Sc4C3N (Pm-3m, cubic)
functional: MACE-MPA-0 (machine-learned potential)
G_VRH: 77.09 GPa
Hill-averaged Young's modulus: 198.3 GPa
second-order elastic constant C11: 280.8 GPa
second-order elastic constant C12: 91.37 GPa
second-order elastic constant C44: 67.17 GPa

ordered ZnSe0.5Te0.5 (P3m1, trigonal)
functional: DFT (LDA)
remark: without LO-TO splitting
top zone-centre optical mode: 228 cm^-1

La2ScAlO6 (P4/mmm, tetragonal)
functional: DFT-PBE
average electron effective mass: 0.59 m_0

SnSSe (Cm, monoclinic), uniaxial strain ∥ [010]: -2%
functional: PBE+D3(BJ)
a-axis lattice constant: 24.70 angstrom
b lattice parameter: 3.678 angstrom
c-axis length: 6.525 angstrom
volumetric mass density: 5.330 g cm⁻³
mean NN distance: 2.625 angstrom
shortest Sn–neighbor distance in the first coordination shell: 2.586 angstrom

CsNaCl2 (Cmcm)
functional: PET-OMAD-S (machine-learned potential)
mean atomic volume: 29.9 Å3/atom

ordered Hf0.5Ti0.5NbN2 (Pmm2, orthorhombic)
functional: DFT-PBEsol
ΔHf: -1.60 eV/atom

Ti3VSi4 (Pmmm), +1.2% uniaxial strain along [100]
functional: PW91
density of states within about 0.2 eV of the Fermi energy: 0.650 states/eV per atom

MnSO4 (Cmcm)
functional: DFT-r2SCAN
calculated lowest unoccupied minus highest occupied band energy on the Brillouin-zone sampling grid (can exceed the band gap, 0 if smaller than 0.1 eV): 3.32 eV

YAlN2 (P-3m1, trigonal)
functional: DFT-PBEsol
softest optical mode frequency at q = 0 (negative if unstable): 93.47 cm^-1

ordered NaTa0.5Nb0.5O3 (R3, rhombohedral)
functional: DFT-PBE
calculated minimum vertical band gap: 4.294 eV

GeSiCSn (P3m1, trigonal)
functional: DFT-r2SCAN
ΔHf: 0.36 eV/atom

BaPbTi2O6 (I4mm)
functional: DFT-PBEsol
a-axis lattice constant: 5.559 angstrom
c-axis length: 8.201 angstrom
volumetric mass density: 7.028 g cm⁻³
mean NN distance: 2.042 angstrom

TaMo5 (P2/m, monoclinic)
functional: DFT-PBEsol
density of states within about 0.2 eV of the Fermi energy: 0.495 states/eV per atom

Pb2BiNbO6 (Pmm2, orthorhombic)
functional: rVV10
a-axis lattice constant: 3.983 angstrom
b lattice parameter: 8.018 angstrom
c-axis length: 5.438 angstrom
volumetric mass density: 7.767 g cm⁻³
mean NN distance: 2.105 angstrom

ordered Mg0.5Zn0.5In2O4 (F-43m, cubic), (001)-plane biaxial strain: -1%
functional: DFT-PBE
mean atomic volume: 13.1 Å3/atom

ZrOS (zirconium oxide sulfide) (P2_13, cubic), uniaxial strain ∥ [111]: +0.75%
functional: DFT-PBE
a-axis lattice constant: 5.754 angstrom
volumetric mass density: 4.855 g cm⁻³
mean NN distance: 2.262 angstrom
shortest O–neighbor distance in the first coordination shell: 2.096 angstrom
maximum first-shell bond length around oxygen: 2.105 angstrom
average transverse strain: -0.238 %
experimental value: unstrained ZrOS (cubic, P213): density 4.87 g/cm³; unstrained ZrOS (P213): a = 5.696 Å (diffraction)